Calculated properties

We ran DFT-PBEsol on Bi3YO4Se2 (space group Amm2) and found that its volume is 17.9 Å³/atom.
We ran DFT-PBEsol on Zr5GaIn2 (space group I4/mcm) and found that its volume is 20.9 Å³/atom.
When Sn4Co (space group I41/acd) is calculated with DFT (r2SCAN), the volume is 22.5 Å³/atom.
We ran SCAN on CsICl6 (space group R-3m) and found that its volume is 32.1 Å³/atom.
When Pd7Mn3 (space group C2/m) is calculated with DFT-PBEsol (remark: not the ground state), the volume is 14.3 Å³/atom.
When FeAl6Ge2 (space group P-62m) is calculated with PET-OMat-S (machine-learned potential), the volume is 16.2 Å³/atom.
We ran DFT (r2SCAN) on Al5Co4Fe (space group P4/mmm) and found that its volume is 11.3 Å³/atom.
When Ga3InS6 (space group P1) is calculated with DFT-PBEsol, the volume is 22.2 Å³/atom.
When VNbTa3 (space group C2/m) is calculated with PET-OMat-S (machine-learned potential), the volume is 17.4 Å³/atom.
When LiH4PCO3 (space group P21/c) is calculated with r2SCAN+D3(BJ) (remark: doubtful: the cell isn't fully relaxed), the volume is 9.6 Å³/atom. Experimentally, it has a volume of 9.95 Å³/atom (85 K, diffraction).
When IrTe5 (space group C2/m) is calculated with PET-OMat-S (machine-learned potential), the volume is 29.2 Å³/atom.
When BiZr6Sb2O6 (space group Fmmm) is calculated with MACE-MPA-0 (machine-learned potential), the volume is 16.0 Å³/atom.
We ran DFT-PBEsol on InRuSc (space group P-62m) and found that its volume is 18.2 Å³/atom.
When Co3Ru3WTi (space group P-4m2) is calculated with DFT (r2SCAN), the volume is 12.7 Å³/atom.
We ran DFT-PBEsol on LaSb (space group P4/mmm) and found that its volume is 29.0 Å³/atom. Measurements on LaSb (Fm-3m) find a volume of 34.35 Å³/atom (diffraction).
When Al2MgSe4 (space group I-42m) is calculated with hybrid DFT (HSE06), the volume is 25.3 Å³/atom.
We ran DFT (r2SCAN) on GaAu5Sc6 (space group Cmmm) and found that its volume is 19.3 Å³/atom.
We ran Stillinger-Weber (force field) on ZnCd3Te2Se2 (space group C2) and found that its volume is 29.3 Å³/atom.
When Pd8MnV2 (space group C2/m) is calculated with SevenNet-l3i5 (machine-learned potential), the volume is 14.9 Å³/atom.
We ran DFT-PBEsol on In3PSb2 (space group Cm) and found that its volume is 31.3 Å³/atom.
When Pb6Pt2SrBa (space group Amm2) is calculated with DFT (r2SCAN), the volume is 29.7 Å³/atom.
We ran MACE-MPA-0 (machine-learned potential) on Ba2IrO6 (space group Fm-3m) and found that its volume is 16.2 Å³/atom.
We ran DFT-PBEsol on CuCN2 (space group Cmcm) and found that its volume is 10.7 Å³/atom. Experimentally, it has a volume of 10.86 Å³/atom (diffraction).
We ran DFT-PBEsol on Pt2Al3 (space group P-3m1) and found that its volume is 15.9 Å³/atom.
We ran PET-OMat-S (machine-learned potential) on Sn2V (space group P6422) and found that its volume is 19.8 Å³/atom. In experiments on Sn2V (Fddd), the volume is 20.24 Å³/atom (diffraction).
We ran PBEsol+D3(BJ)-ATM on Sb2S2Te (space group R3m) and found that its volume is 24.6 Å³/atom.
When Na2Sb2SeS3 (space group Pm) is calculated with PET-OMat-S (machine-learned potential), the volume is 24.3 Å³/atom.
We ran r2SCAN+rVV10 on AgCl4 (space group C2/m) and found that its volume is 27.0 Å³/atom.
When SnIn2MgO6 (space group R3) is calculated with DFT (r2SCAN), the volume is 12.0 Å³/atom.
When Sn7C (space group P-4m2) is calculated with DFT-PBEsol, the volume is 29.2 Å³/atom.
We ran PET-OMat-S (machine-learned potential) on Y2Se2Te (space group Immm) and found that its volume is 32.4 Å³/atom.
When CeAgSi2 (space group Cmcm) is calculated with DFT-PBEsol, the volume is 18.7 Å³/atom.